Calculated properties

WMoTe2SSe (space group P1), Sn substituting for Mo (site 2 of 2), 1 in 4 by r2SCAN+D3(BJ) → unit-cell parameter a 3.398 Å, b-axis length 5.901 Å, lattice parameter c 14.28 Å, ⟨d⟩ from the doped site to its 6 NNs 2.789 Å, relative variation of the volume per atom 2.532 %
ordered Hf0.5Ti0.5N (space group P4/mmm, #123) by PBE → electronic DOS in a window of about ±0.4 eV centered on the Fermi energy 0.402 states/eV per atom
GeSi2N4 (space group Pm), neutral Si-on-Ge antisite (site 2 of 2), 28-atom cell by PBEsol → mean radial displacement of the defect's first coordination shell (positive outward) -0.073 Å, largest host-atom relaxation distance 0.081 Å
C2 Ge1 Si2 Sn1 (space group P3m1, #156), neutral Ge vacancy (site 2 of 2), 48-atom cell, μi = μi(pure element) by PBE → energy of formation -1.07 eV
C1 Na4 O6 Zr1(100) slab (space group C2, #5), 4.7 Å thick layer by PBE0@PBE → electron affinity (EA) 1.15 eV
Al3GaP3As (space group Cm) by PBE → formation energy from the elements -0.54 eV per atom
Pu2C3-type lanthanum sesquicarbide, neutral La vacancy, 40-atom cell, La-rich growth conditions by PBE+D4 (remark: doubtful: it includes the strain energy of another functional's geometry) → energy of formation 2.47 eV
cubic germanium telluride(100) slab (space group Fm-3m, #225), 12.0 Å thick layer by PBEsol (remark: doubtful: the cell's symmetry or starting geometry may have kept it from a lower structure) → valence band maximum below the vacuum level 4.23 eV
C1 Nb1 V1 (space group P3m1, #156) by r²SCAN → formation energy from the elements -0.55 eV per atom
Bi2Te2Se, neutral Bi-on-Te antisite in a sheet, 35-atom cell by revPBE (remark: doubtful: the moment doesn't fit the electron count, so bands are partly filled on this k-mesh) → cell spin magnetic moment 0.833 μB, maximum local spin moment 0.192 μB
2H-SiC (space group P63mc), (10-10) surface, 10.7 Å film, hydrogen-capped by HSE06@PBE → electron affinity (EA) 1.81 eV
chalcopyrite silver gallium sulfide, neutral Ag interstitial, 32-atom cell, μi = μi(pure element) by PBE → energy of formation 2.31 eV
Si2N2O (space group Cmc21), (010) surface, 11.1 Å film by HSE06 → calculated minimum direct band gap 4.582 eV
vacancy-ordered double perovskite Cs2PtBr6 (space group Fm-3m), (110) surface, 11.3 Å film by r2SCAN+D3(BJ)-ATM → calculated energy gap 1.53 eV [experiment: bulk Cs2PtBr6 (Fm-3m): optical gap = 1.88 eV (powder)]
Al1 In1 N3 Sc1(11-20) slab (space group P3m1, #156), 4.7 Å thick layer by PBEsol → surface formation energy 2.50 J m⁻²
manganese aluminum germanide (MnAlGe), (100) thin film, approx. thickness 10 Å, Cr instead of the outermost Mn by r²SCAN → electronic DOS in a window of about ±0.2 eV centered on the Fermi energy 0.520 states/eV per atom, spin polarization around the Fermi energy 11.13 %, maximum local spin moment 3.295 μB